Computed values

formula	symmetry	case	method	result	experimental value
Cu₃GeS₄	Pmn2₁	-	DFT-HSE06	theoretical band gap 0.00 eV	-
TaB	Fm-3m	spin-paired calculation	DFT-r2SCAN	average volume per atom 12.0 Å^3/atom	TaB (Cmcm): volume 11.21 Å³/atom (diffraction)
BaAl4GeTe8	C2	-	DFT-r2SCAN	heat of formation -0.70 eV atom⁻¹	-
Ba₃Al₂ThO₈	P2₁	-	DFT-PBEsol	average volume per atom 15.2 Å^3/atom	-
half-Heusler LiMgP	-	-	DFT-HSE06	theoretical band gap 2.16 eV	band gap 2.3 eV (cubic MgAgAs type (C1b, half-Heusler), powder, 300 K, UV-Vis diffuse reflectance)
Pd3SnO8	Pmn21	-	perturbation theory (r2SCAN)	high-frequency dielectric constant used as input to AMSET 13.9	-
KNaSrHgSbAs	Pmc2₁	-	HSE06 with spin-orbit coupling	HSE06 linear spin-splitting constant α_CBM 1.09 eV Å; overall single-axis fraction of the CBM spin texture (HSE06) 77 %; offset of the smallest direct gap above the band gap from the HSE06 hybrid functional with spin-orbit interaction 0.00 eV; overall weight of one spin axis in the VB-edge spin texture with the HSE06 hybrid functional 93 %; valence-band-edge valley splitting calculated with HSE06 0.000 meV	-
Bi₃Ti₃O₁₁	Pn-3	-	DFT-PBEsol	average volume per atom 11.6 Å^3/atom	-